Calculations on PtCu6 (R-3m) (-1% biaxial strain in the (0001) plane) with GFN1-xTB (tight binding) yield a ΔE vs. the undeformed cell of 1.076 meV per atom and a mean in-plane stress σ_∥ (positive = tensile) of -1.227 GPa.
Calculations on Sn2HfRuO6 (P4/mmm) (at 16 GPa) with revPBE yield a magnetization M of 0.09 μ_B/atom.
Calculations on Sr2PbRuO6 (I4/m) with MACE-MPA-0 (machine-learned potential) yield a lowest zone-centre optic mode frequency (negative when imaginary) of -110.4 1/cm.
With PBE+D3(BJ), we obtain for ordered W0.5Mo0.5SSe (Pm, monoclinic) a d_min(S–first shell) of 2.402 Å and a longest S–X distance (X = first-shell neighbor) of 2.408 Å.
With PBE, we obtain for antifluorite Mg2Sn (Fm-3m) (at 2 GPa) a computed E_g of 0.00 eV. In the lab, Mg2Sn (Fm-3m) at ambient pressure shows a band gap of 0.35 eV (an indirect gap, extrapolated to 0 K).
With PBE+D3(BJ), we obtain for antimony(III) sulfide (C2/c, monoclinic) (under an applied pressure of 2 GPa) a computed minimum direct band gap of 0.771 eV. In the lab, Sb2S3 (Pnma) at ambient pressure shows a smallest direct gap of 1.72 eV (single crystal, optical absorption).
Calculations on ordered ZnSe0.5Te0.5 (Pm, monoclinic) (-0.75% (001) biaxial strain) with r²SCAN yield an average volume per atom of 25.3 Å3/atom.
Calculations on ordered In0.25Al0.75As (P2/m, monoclinic) (under an applied pressure of 7.5 GPa) with r²SCAN yield an average volume per atom of 18.1 Å3/atom.
Calculations on PtNi3SiGe3 (Pm, monoclinic) (-2% (001) biaxial strain) with PBEsol yield an average volume per atom of 13.3 Å3/atom.
Calculations on Cs2Zn3N2S (P6/mmm, hexagonal) with MACE-MPA-0 (machine-learned potential) (remark: without LO-TO splitting) yield a highest-frequency Γ mode without LO–TO splitting of 716 1/cm.
Calculations on Fe5CdO8 (I-4m2, tetragonal) with PBE+U yield a magnetization M of 0.29 μ_B/atom.
With GW (G₀W₀@PBE), we obtain for BaPbSn2O6 (Amm2, orthorhombic) a computed E_g of 2.01 eV.